CuYOSe (P4/nmm) (pressure: 5 GPa) was studied in SevenNet-l3i5 (machine-learned potential), where its cell volume per atom equals 15.8 Å3/atom.

Al3C (R-3m) was studied in DFT-HSE06, where its near-Fermi-level density of states (DOS, window half-width ≈ 0.2 eV) equals 0.214 states/eV per atom and its average Fermi velocity equals 9.656 10⁵ m/s.

the calcium magnesium selenide Ca3MgSe4 (Pm-3m) was studied in PBE0 (remark: doubtful: it includes the strain energy of another functional's geometry), where its mixing energy relative to MgSe and CaSe in the Fm-3m structure equals 47.57 meV atom⁻¹.

Within r²SCANh, Sb2Se2Te (R3m) (-1% axial strain in the [0001] direction) is found to have a computed band-gap energy of 0.68 eV.

Within BLYP, Zn3BeTeS3 (Cm) is found to have a directionally averaged hole effective mass (harmonic mean) of 0.374 m₀.

As measured, unstrained InAgTe2 (I-42d) has a highest zone-centre phonon of 168 cm⁻¹ (far-infrared reflectivity). chalcopyrite InAgTe2 (-0.8% (100) biaxial strain) was studied in DFT-HSE06 (remark: without LO-TO splitting), where its highest-frequency Γ mode without LO–TO splitting equals 167 cm-1.

Zr3Mg intermetallic (Pmmm) (keeping the Zr3Zn lattice) was studied in DFT-PBEsol, where its lowest zone-centre optic mode frequency (negative when imaginary) equals 117.0 cm-1, its electron-phonon interaction constant lambda equals 1.019 and its electronic mean free path at T = 300 K equals 2.888 nm.

Within PBEsol+SOC, ScNi2Al intermetallic (P63/mmc) is found to have a computed band-gap energy of 0.00 eV.

Within DFT-PBEsol, InAuSn intermetallic (I4/mmm) is found to have a near-Fermi-level density of states (DOS, window half-width ≈ 0.2 eV) of 0.440 states/eV per atom, a c11 of 93.35 GPa, a c12 of 67.96 GPa, a c13 of 61.50 GPa, a c33 of 99.38 GPa and a c44 of -1.12 GPa.

Within SevenNet-0 (machine-learned potential), PtCdAg2 intermetallic (P-6m2) (remark: without LO-TO splitting) is found to have a highest-frequency Γ mode without LO–TO splitting of 141 cm-1.

La2Gd2ON3 (Pm) was studied in DFT-HSE06, where its cell volume per atom equals 16.5 Å3/atom.

Within DFT (LDA), In4AlPAs4 (R3m) (-3% uniaxial strain along [11-20]) is found to have an energy difference ΔE with respect to the unstrained lattice of 6.546 meV atom⁻¹ and a uniaxial normal stress (compression negative) of -2.678 GPa.

Within rev-vdW-DF2, Mg2Zr2Al intermetallic (I4/mmm) is found to have a near-Fermi-level density of states (DOS, window half-width ≈ 0.2 eV) of 0.624 states/eV per atom.

NiPtAg2O4 (P2/m) (+3% uniaxial strain along [010], other dimensions held) was studied in DFT-HSE06 (remark: without LO-TO splitting), where its highest-frequency Γ mode without LO–TO splitting equals 726 cm-1.

LaYAg2 intermetallic (Fm-3m) was studied in DFT-HSE06, where its near-Fermi-level density of states (DOS, window half-width ≈ 0.2 eV) equals 0.526 states/eV per atom and its average Fermi velocity equals 4.934 10⁵ m/s.

In experiments on SiO2 (P42/mnm), the optical gap is 8.75 eV (single crystal, 290 K, optical absorption threshold). Within HISS, SiO2 (Ibam) is found to have a computed minimum vertical band gap of 8.919 eV.

Within DFT-HSE06, YPd intermetallic (Cmcm) is found to have a lowest zone-centre optic mode frequency (negative when imaginary) of 91.67 cm-1.

Within DFT-r2SCAN, the zinc lead bismuth arsenide Zn2Pb2Bi3As (C2) is found to have a formation energy of 0.04 eV atom⁻¹.

the magnesium copper iodide Mg2CuI6 (C2/m) was studied in r²SCAN+rVV10, where its cell volume per atom equals 32.5 Å3/atom.

Zn3STeSe (Cc) was studied in DFT-r2SCAN, where its average bond length from Se to its 4 closest atoms equals 2.467 Å and its average bond length from Te to its 4 closest atoms equals 2.618 Å.

Within DFT-PBEsol, the iron cobalt tin silicide FeCoSn2Si2 (C2) is found to have an incompressibility of 150 GPa.

Within DFT-r2SCAN, MgIrZn intermetallic (I4mm) is found to have a computed band-gap energy of 0.00 eV.

scheelite LuNbO4 (I41/a) (+1% biaxial strain in the (001) plane) was studied in DFT-r2SCAN, where its lowest zone-centre optic mode frequency (negative when imaginary) equals 110.3 cm-1, its average high-frequency dielectric constant equals 4.567, its orientationally averaged refractive index in the long-wavelength limit equals 2.137 and its double refraction (ne − no) equals -0.086.

ZnSr2O2Cl2 (I4/mmm) was studied in r²SCAN+rVV10, where its cell volume per atom equals 17.7 Å3/atom.